NbMo3S7Se (Pm) (+3% biaxial strain in the (001) plane) was studied in LDA, where its N(E) within ~0.4 eV of E_F equals 0.291 states/eV per atom. LiTaF3 (lithium tantalum fluoride) (P6_3/mmc) was studied in PBE, where its ΔE_f equals -1.91 eV atom⁻¹. ZrW2MoN4 (P3m1) (+1% uniaxial strain along [11-20]) was studied in PBEsol, where its calculated bandgap energy equals 0.00 eV. Within GW (G0W0@PBE), hafnium orthosilicate (HfSiO4) (Cmmm) is found to have a calculated E_g^dir of 3.914 eV. ScB3N4 (P-6m2) (using the AlB3N4 cell parameters) was studied in PBE+D3(BJ), where its average nearest-neighbor distance equals 1.563 Å and its mean Sc-site bond distance (CN = 3) equals 1.563 Å. Within PBE, Cu2HgSnSe4 (copper mercury tin selenide) (I-42m) (using the Cu2HgSnS4 cell parameters) is found to have an average nearest-neighbor distance of 2.375 Å and a mean Se-site bond distance (CN = 4) of 2.434 Å. Measurements on MnTe (P63/mmc) find an ordered moment of 4.62 μB (for Mn, at 2 K, by neutron diffraction, on a single crystal). Within PBEsol, manganese(II) telluride (MnTe) (Fm-3m) (ferromagnetic (111) sheets with alternating magnetization) is found to have a largest atomic spin magnetic moment of 4.044 Bohr magnetons and a total energy relative to the ferromagnetically initialized calculation of -47.49 meV per Mn atom. Within PBE+D3(BJ), GaInSSe (P3m1) is found to have a hole conductivity effective mass (directional harmonic mean) of 0.247 m_0. Within PBEsol, Zr2SiGeO8 (I-4) is found to have a mean atomic volume of 10.1 Å³ per atom. Experimentally, Fe4N (Pm-3m) has a saturation moment per atom of 1.8 μB. tetrairon mononitride (Fe4N) (Pm-3m) was studied in LDA (VWN), where its net magnetic moment μ equals 1.44 μ_B/atom. ordered Ge1.5Si1.5N4 (R3) was studied in PET-OMat-S (machine-learned potential), where its ΔE_f equals -0.54 eV atom⁻¹. Within LDA, a sheet of WTe2 is found to have an E_vac − E_VBM of 4.90 eV.